{"formula": "monoclinic Cu₂GeS₃", "xc": "DFT (r2SCAN)", "atomic volume [Å^3/atom]": 18}
{"formula": "CsAlI₄", "sg": "P2₁/c", "xc": "HSEsol", "atomic volume [Å^3/atom]": 49}
{"formula": "NaLaTc₂O₆", "sg": "Pmn2₁", "xc": "r2SCAN+rVV10", "atomic volume [Å^3/atom]": 12}
{"formula": "NiO2", "sg": "R-3m", "xc": "r2SCAN+U", "atomic volume [Å^3/atom]": 10}
{"formula": "Zr5Bi3Se", "sg": "P63/mcm", "case": "no spin", "xc": "DFT (r2SCAN)", "atomic volume [Å^3/atom]": 23}
{"formula": "cubic RbCrF₃", "xc": "DFT (r2SCAN)", "atomic volume [Å^3/atom]": 15}
{"formula": "K₃TaS₄", "sg": "I4̄3m", "xc": "HSEsol", "atomic volume [Å^3/atom]": 28, "expt.": "K3TaS4 (Pnma): volume = 29.71 Å³/atom (293 K, diffraction)"}
{"formula": "Lu₂Ni₃Si", "sg": "P6₃/mmc", "xc": "DFT (PBE)", "atomic volume [Å^3/atom]": 15}
{"formula": "Lu₂Sc₂Zr₃O₁₂", "sg": "P1", "xc": "DFT (r2SCAN)", "atomic volume [Å^3/atom]": 12}
{"formula": "Ba₃Lu₂O₆", "sg": "I4/mmm", "xc": "DFT (r2SCAN)", "atomic volume [Å^3/atom]": 18}
{"formula": "KBrO₃", "sg": "R3m", "xc": "DFT (PBE)", "atomic volume [Å^3/atom]": 19, "expt.": "volume = 16.95 Å³/atom (diffraction)"}
{"formula": "AcC₉", "sg": "P3̄m1", "xc": "r2SCAN+rVV10", "atomic volume [Å^3/atom]": 11}
{"formula": "CaSc2O4", "sg": "Fd-3m", "case": "no spin", "xc": "DFT (r2SCAN)", "atomic volume [Å^3/atom]": 13, "expt.": "CaSc2O4 (Pnma): volume = 12.20 Å³/atom (diffraction)"}
{"formula": "CaAuIn", "sg": "P6̄2m", "xc": "DFT (r2SCAN)", "atomic volume [Å^3/atom]": 24, "expt.": "CaAuIn (Pnma): volume = 23.72 Å³/atom (diffraction)"}
{"formula": "La₄Ni₃Zn₅", "sg": "Pm", "xc": "DFT (PBE)", "atomic volume [Å^3/atom]": 21}
{"formula": "WC-type TaC", "xc": "DFT (r2SCAN)", "atomic volume [Å^3/atom]": 12, "expt.": "TaC (Fm-3m): volume = 11.04 Å³/atom (diffraction)"}
{"formula": "MoF₃", "sg": "R32", "xc": "r2SCAN+U", "atomic volume [Å^3/atom]": 15, "expt.": "MoF3 (Pm-3m): volume = 14.81 Å³/atom (diffraction)"}
{"formula": "Na₂PtO₃", "sg": "C2/m", "xc": "r2SCAN+rVV10", "atomic volume [Å^3/atom]": 11, "expt.": "Na2PtO3 (C2/c): volume = 11.23 Å³/atom (diffraction)"}
{"formula": "Ba₂SrTaO₆", "sg": "P1", "xc": "DFT (PBEsol)", "atomic volume [Å^3/atom]": 16}
{"formula": "Rb₃Au₂Cl", "sg": "P3̄m1", "xc": "DFT (r2SCAN)", "atomic volume [Å^3/atom]": 33}
{"formula": "LiMgF₃", "sg": "C2/m", "xc": "PBE0", "atomic volume [Å^3/atom]": 11}
{"formula": "KAg₃Cd(CN)₆", "sg": "P312", "xc": "DFT (r2SCAN)", "atomic volume [Å^3/atom]": 20}
{"formula": "Mg5Ti3Ni2", "sg": "P4/mmm", "xc": "DFT (PBE)", "atomic volume [Å^3/atom]": 18}
{"formula": "WBe₆Al₂C₆", "sg": "R3̄", "xc": "DFT (r2SCAN)", "atomic volume [Å^3/atom]": 8}